AgZn₂AlTe₄ (I4̄2m, no. 121) was studied in DFT (r2SCAN), where its lowest antisite pair formation energy equals 0.26 eV.
Within HSE06+D3, MgAl₂Se₄ (R3̄m, no. 166) is found to have a ΔEf of -1.10 eV/atom.
SrZnAsF (P4/nmm, no. 129) was studied in TASK, where its theoretical TASK band gap indirectness (E_dir − Eg) equals 0.00 eV.
Within r2SCAN+rVV10, the (101) facet of Sr₄As₂O (I4/mmm, no. 139) is found to have an E_surf of 0.78 J m-2.
Experimentally, VSi2 (P6422) has a bulk modulus of 167.2 GPa (single crystal, Hill average of measured single-crystal elastic constants). Within DFT (PBEsol), hexagonal VSi₂ is found to have a bulk modulus K of 188 GPa.
V(O)× in alpha-BiFeO₃ was studied in r2SCAN+U, where its vacancy-induced Δμ_tot equals 0.00 μ_B.
The (303̄1) facet of ScPtCd (P6̄2m, no. 189) was studied in DFT (r2SCAN), where its E_surf equals 1.17 J m-2.
Within DFT (r2SCAN), the (110) facet of ScZrN₂ (P4/mmm, no. 123) (remark: on (110), O next to Zr, H to N) is found to have an EFS(H₂O dissociation, adjacent fragments, r²SCAN) of -0.96 eV.